First-principles data

Sr₂HfSnO₆ [Fm3̄m, No. 225] by mBJ → calculated VBM–CBM gap 5.67 eV
cubic Na₃SbSe₄ [I4̄3m, No. 217] by HSE06@PBE → calculated smallest valence-to-conduction band gap at the same k-point 1.861 eV
cubic ZrO₂, under 4 GPa pressure by LDA → V/N 10.4 Å^3/atom [experimental value: ZrO2 (Fm-3m) at ambient pressure: volume 11.34 Å³/atom (diffraction)]
SnSi₂CGe₂ [P3m1, No. 156] by PBE (remark: doubtful: the cell's symmetry or starting geometry may have kept it from a lower structure) → electronic DOS in a window of about ±0.2 eV centered on the Fermi energy 0.229 states/eV per atom